Mg₃Zn₃SnO₈ (space group No. 12) by SevenNet-l3i5 (machine-learned potential) (remark: without LO-TO splitting) => maximum zone-center phonon frequency (no LO-TO splitting) 556 cm-1
MgCaTe₂ (space group No. 123) by LDA (remark: without LO-TO splitting) => maximum zone-center phonon frequency (no LO-TO splitting) 203 cm-1
La₄Pd₂Zn₂BC (space group No. 139), uniaxial strain ε = +1.2% along [100] by PBEsol (remark: without LO-TO splitting) => maximum zone-center phonon frequency (no LO-TO splitting) 806 cm-1
CuFeSe₂ (space group No. 115), in the MnFeSe₂ lattice by rVV10 (remark: without LO-TO splitting) => maximum zone-center phonon frequency (no LO-TO splitting) 273 cm-1
SnCdSeTe (space group No. 6), in the SnGeSeTe lattice by r2SCAN (remark: without LO-TO splitting) => maximum zone-center phonon frequency (no LO-TO splitting) 135 cm-1
Sc₆As₂PSe₃ (space group No. 12), uniaxial strain ε = -1.2% along [100] by PET-OMat-S (machine-learned potential) (remark: without LO-TO splitting) => maximum zone-center phonon frequency (no LO-TO splitting) 311 cm-1
MgSiAs2 (space group Pna21) by r²SCAN+D3(BJ) (remark: without LO-TO splitting) => maximum zone-center phonon frequency (no LO-TO splitting) 413 cm-1
TaNiSi (space group F-43m), at 10 GPa by HSE06 (remark: without LO-TO splitting) => maximum zone-center phonon frequency (no LO-TO splitting) 339 cm-1
WSTe (space group No. 160), (0001) biaxial strain, ε = +2% by rVV10 (remark: without LO-TO splitting) => maximum zone-center phonon frequency (no LO-TO splitting) 370 cm-1
AgZn₂AlS₄ (space group No. 121) by PET-MAD-S 1.6+D3(BJ) (machine-learned potential) (remark: without LO-TO splitting) => maximum zone-center phonon frequency (no LO-TO splitting) 446 cm-1
Cu₂O₃ (space group No. 43) by r2SCAN (remark: without LO-TO splitting) => maximum zone-center phonon frequency (no LO-TO splitting) 644 cm-1
Lu₂Hf₂O₅Se₂ (space group No. 139), in the La₂Hf₂O₅Se₂ lattice by PBEsol (remark: without LO-TO splitting) => maximum zone-center phonon frequency (no LO-TO splitting) 772 cm-1
LaMoN3 (space group Pmc21), -0.8% uniaxial strain along [010] by r2SCAN (remark: without LO-TO splitting) => maximum zone-center phonon frequency (no LO-TO splitting) 933 cm-1
B1 TiC, uniaxial strain ε = +0.75% along [001] by LDA (remark: without LO-TO splitting) => maximum zone-center phonon frequency (no LO-TO splitting) 556 cm-1
Ta3NbCr2 (space group P4/mmm) by SevenNet-0 (machine-learned potential) (remark: without LO-TO splitting) => maximum zone-center phonon frequency (no LO-TO splitting) 174 cm-1
BaEu₄Cd (space group No. 123), in the BaEu₄Y lattice by PET-OMat-S (machine-learned potential) (remark: without LO-TO splitting) => maximum zone-center phonon frequency (no LO-TO splitting) 87 cm-1
TiZr₂Si₂ (space group No. 127) by PBEsol (remark: without LO-TO splitting) => maximum zone-center phonon frequency (no LO-TO splitting) 429 cm-1
ZnLa₂SiO₆ (space group No. 148) by PBEsol (remark: without LO-TO splitting) => maximum zone-center phonon frequency (no LO-TO splitting) 744 cm-1
ordered Sn₀.₂Si₀.₃Ge₀.₅ (space group No. 160), +2.25% [0001]/[1-100] shear strain by PBEsol (remark: without LO-TO splitting) => maximum zone-center phonon frequency (no LO-TO splitting) 380 cm-1
Sc₂GeS₄ (space group No. 166) by LDA (remark: without LO-TO splitting) => maximum zone-center phonon frequency (no LO-TO splitting) 380 cm-1
BePbSb₂ (space group No. 122), +2% biaxial strain in (100), no Poisson relaxation by PBEsol (remark: without LO-TO splitting) => maximum zone-center phonon frequency (no LO-TO splitting) 454 cm-1
Mg₂GeO₄ (space group No. 74), +2% strain along [001], no Poisson relaxation by PBEsol (remark: without LO-TO splitting) => maximum zone-center phonon frequency (no LO-TO splitting) 759 cm-1 [experiment: unstrained Mg2GeO4 (Fd-3m): highest zone-centre phonon 777 cm⁻¹ (powder, Raman)]
Al₂TeS₄ (space group No. 12), in the Ga₂TeS₄ lattice by rVV10 (remark: without LO-TO splitting) => maximum zone-center phonon frequency (no LO-TO splitting) 514 cm-1
AlNbO₄ (space group No. 30) by PET-OMAD-S (machine-learned potential) (remark: without LO-TO splitting) => maximum zone-center phonon frequency (no LO-TO splitting) 857 cm-1